Calculated properties

At the r²SCAN level, N1 Nb1 Ti1 (Pmn2_1) (on the lattice of HfTiN) shows a calculated E_gap of 0.0 eV.
Experiment gives unstrained Al1 As1 (F-43m) a band gap of 2.23 eV (4 K). At the PBE level, Al1 As1 (F-43m) (on the lattice of AlP) shows a calculated E_gap of 1.3 eV.
According to GW (G0W0 from PBE), Al2 As1 P1 (R3m) (-1.2% biaxial strain in the (0001) plane) has a calculated E_gap of 2.0 eV.
At the GW (G0W0 from PBE) level, B3AlN4 (P-43m) shows a calculated E_gap of 5.1 eV.
According to LDA, As3 Ga1 In2 (Cmcm) (at 4 GPa) has a calculated E_gap of 0.0 eV.
At the revPBE level, S1 Se1 Sn2 Te2 (P3m1) (on the lattice of Pt2SSeTe2) shows a calculated E_gap of 0.0 eV.
At the LDA level, N3 Nb2 Ti1 (P4/mmm) (+1.12% shear strain between [110] and [001]) shows a calculated E_gap of 0.0 eV.
According to PBE, ZrTi3Si4 (Pm) (+2.25% shear strain between [001] and [010]) has a calculated E_gap of 0.0 eV.
At the PBEsol level, In3 N4 Y1 (Cmmm) (+1.5% biaxial strain in the (100) plane) shows a calculated E_gap of 0.0 eV.
According to HSE06@PBE, Hf2 O6 Zr1 (Immm) (at 3 GPa) has a calculated E_gap of 5.5 eV.
Experiment gives CdS (P63mc) a band gap of 2.4 eV (bulk). At the HSE06 level, greenockite (CdS) shows a calculated E_gap of 2.2 eV.
According to PBEsol, In1 N4 Sc2 Y1 (P2/m) (+1.5% shear strain between [100] and [010]) has a calculated E_gap of 0.7 eV.